First-principles data

SnGeTi2O8 in P3, under 6 GPa pressure / DFT-LDA / electron effective mass m* 1.45 m_0
wurtzite MgTe in P63mc, -2.4% equibiaxial strain in (0001) / PBE0@PBE / calculated band gap Eg 3.95 eV [measured: unstrained MgTe (β, wurtzite, P63mc): band gap 3.49 eV (direct)]
CaCl2-type PtO2 / PET-OMat-S (machine-learned potential) / lowest optical-branch frequency at the BZ center (negative for an imaginary mode) 170.8 1/cm
Na4SSe in P4/mmm, +2% biaxial strain in the (001) plane / DFT (PBEsol) / unit-cell edge length a 4.778 Å / unit-cell parameter c 6.557 Å / mass density 2.252 g/cm^3 / average distance from each atom to its closest neighbor 2.881 Å / shortest Na nearest-neighbour distance 2.872 Å / longest center-to-vertex distance in the Na coordination polyhedron 3.379 Å
MnFePd3Ni3 in P-4m2, +1% equibiaxial strain in (001) / PET-OMat-S (machine-learned potential) / mean atomic volume 13.2 Å^3/atom
InGa2ScN4 in P-42m, +1% uniaxial strain parallel to [100] / DFT (PBEsol) / unit-cell parameter c 4.783 Å / mass density 5.648 g/cm^3 / average distance from each atom to its closest neighbor 2.008 Å / shortest N nearest-neighbour distance 1.974 Å / longest center-to-vertex distance in the N coordination polyhedron 2.142 Å / average lateral strain -0.386 %
15R-ZnS, -1% equibiaxial strain in (0001) / DFT (PBE) / mean atomic volume 19.9 Å^3/atom [measured: unstrained ZnS (15-layer polytype, R3m): volume 19.85 Å³/atom (diffraction)]
TiVO4 in P-421m / DFT-LDA (remark: doubtful: it includes the strain energy of another functional's geometry) / E_form -3.06 eV atom⁻¹
Pb2ZrTiO6 in Pmm2 / MS2 / calculated direct band gap 2.572 eV
In2SeS in P-6m2, +1% biaxial strain in the (0001) plane / PBE+D3(BJ) / strain energy 1.072 meV atom⁻¹ / mean in-plane normal stress in the tension-positive convention 0.803 GPa
Sr2HfPbO6 in P4/mmm / DFT (PBEsol) / lowest optical-branch frequency at the BZ center (negative for an imaginary mode) -91.88 1/cm
Ni2Pt2GeSi3 in Pm, under 7.5 GPa pressure / DFT (PBEsol) / electronic density of states near the Fermi level (within about 0.4 eV) 0.269 states/eV per atom
SnGeO4 in Cmmm, +4.5% uniaxial strain along [100] / DFT (PBEsol) / strain energy 20.77 meV atom⁻¹ / uniaxial tensile stress (negative in compression) 13.53 GPa
Pb3ZrTi2O9 in P4mm, under uniaxial strain of +1% in the [001] direction, other dimensions fixed / PW91 / electron effective mass m* 0.79 m_0
Sn2Ge2Se5S3, 2D form, isotropic in-plane strain of +2.4% / DFT-LDA / harmonic average of the effective mass of holes over crystal directions 0.391 m_0
Ge2Sb2Te5 in P-1, P-1 site ordering, fraction of unlike pairs = 61% / HSE03 / calculated band gap Eg 0.35 eV [measured: Ge2Sb2Te5 (alloy, P-3m1): optical gap 0.57 eV (optical measurement)]